DFT results

Task: estimate the DFT (r2SCAN) result for Co13Ga3 in Amm2.
Answer: highest magnetic moment on any atom 1.89 μ_B, magnetisation μ<sub>0M</sub> 1.38 T, absolute DOS spin polarization at E<sub>F</sub> 35 % and E(lowest non-FM order) − E(FM) 71 meV per magnetic atom

Q: What does r2SCAN+U give for KBaLaTi2ReO9 in Cm (remark: the magnetic order is undecided)?
A: The highest magnetic moment on any atom is 0.93 μ_B and the magnetisation μ<sub>0M</sub> is 0.00 T.

Q: What does r2SCAN+U give for Ni<sub>5</sub>LaSr<sub>9</sub>O<sub>20</sub> in No. 79?
A: The highest magnetic moment on any atom is 0.90 μ_B, the magnetisation μ<sub>0M</sub> is 0.03 T, the absolute DOS spin polarization at E<sub>F</sub> is 100 % and the E(lowest non-FM order) − E(FM) is 5 meV per magnetic atom.

Task: estimate the DFT (r2SCAN) result for Mn<sub>2</sub>CaGeN<sub>4</sub> in No. 14.
Answer: highest magnetic moment on any atom 3.44 μ_B, magnetisation μ<sub>0M</sub> 0.39 T and E(lowest non-FM order) − E(FM) -133 meV per magnetic atom

Q: What does DFT (r2SCAN) give for cubic perovskite FeSrO<sub>3</sub> in No. 221?
A: The highest magnetic moment on any atom is 3.21 μ_B, the magnetisation μ<sub>0M</sub> is 0.82 T, the absolute DOS spin polarization at E<sub>F</sub> is 13 % and the E(lowest non-FM order) − E(FM) is 7 meV per magnetic atom.
When FeSrO3 (Pm-3m) is measured, the ordered moment is 2.7 μB (perovskite, for Fe, 77 K, helical spin structure) and the saturation moment per atom is 0.7 μB (in a saturating field, 4 K, pulsed-field magnetization along [111]).

Q: What does DFT (r2SCAN) give for AuFeSr<sub>2</sub>S<sub>4</sub> in No. 6?
A: The highest magnetic moment on any atom is 3.46 μ_B, the magnetisation μ<sub>0M</sub> is 0.00 T and the E(lowest non-FM order) − E(FM) is -208 meV per magnetic atom.

Task: estimate the r2SCAN+U result for Cu<sub>5</sub>CaO<sub>6</sub> in No. 131.
Answer: highest magnetic moment on any atom 0.64 μ_B and E(lowest non-FM order) − E(FM) -25 meV per magnetic atom

Task: estimate the DFT (r2SCAN) result for CrTaTi in No. 74.
Answer: highest magnetic moment on any atom 1.86 μ_B, magnetisation μ<sub>0M</sub> 0.00 T, absolute DOS spin polarization at E<sub>F</sub> 0.00 % and E(lowest non-FM order) − E(FM) -58 meV per magnetic atom

Task: estimate the DFT (r2SCAN) result for AlGa<sub>2</sub>Mn<sub>5</sub> in No. 123.
Answer: highest magnetic moment on any atom 3.76 μ_B, magnetisation μ<sub>0M</sub> 0.00 T, absolute DOS spin polarization at E<sub>F</sub> 0.00 % and E(lowest non-FM order) − E(FM) -75 meV per magnetic atom

Task: estimate the r2SCAN+rVV10 result for VAu5BeSb3 in Pmm2.
Answer: highest magnetic moment on any atom 2.09 μ_B, magnetisation μ<sub>0M</sub> 0.00 T, absolute DOS spin polarization at E<sub>F</sub> 0.00 % and E(lowest non-FM order) − E(FM) -173 meV per magnetic atom

Task: estimate the r2SCAN+rVV10 result for Mn<sub>3</sub>HTe<sub>2</sub>Br in No. 17.
Answer: highest magnetic moment on any atom 4.24 μ_B, magnetisation μ<sub>0M</sub> 0.00 T and E(lowest non-FM order) − E(FM) -245 meV per magnetic atom

Task: estimate the r2SCAN+U result for NiBi<sub>12</sub>O<sub>20</sub> in No. 5.
Answer: highest magnetic moment on any atom 1.93 μ_B and magnetisation μ<sub>0M</sub> 0.00 T

Task: estimate the r2SCAN+rVV10 result for La2Ni2Se5 in P4/mmm.
Answer: highest magnetic moment on any atom 0.56 μ_B, magnetisation μ<sub>0M</sub> 0.00 T, absolute DOS spin polarization at E<sub>F</sub> 0.00 % and E(lowest non-FM order) − E(FM) -7 meV per magnetic atom

Q: What does DFT (r2SCAN) give for Y<sub>2</sub>Sr<sub>2</sub>CP<sub>2</sub> in No. 129 (remark: the magnetic order is undecided)?
A: The highest magnetic moment on any atom is 0.04 μ_B, the magnetisation μ<sub>0M</sub> is 0.02 T and the absolute DOS spin polarization at E<sub>F</sub> is 30 %.

Task: estimate the r2SCAN+U+rVV10 result for Fe<sub>2</sub>OCl<sub>4</sub> in No. 12.
Answer: highest magnetic moment on any atom 3.58 μ_B, magnetisation μ<sub>0M</sub> 0.00 T and E(lowest non-FM order) − E(FM) -195 meV per magnetic atom

Task: estimate the DFT (r2SCAN) result for BaNi2Al in C2/m (remark: the magnetic order is undecided).
Answer: highest magnetic moment on any atom 0.07 μ_B, magnetisation μ<sub>0M</sub> 0.00 T and absolute DOS spin polarization at E<sub>F</sub> 5 %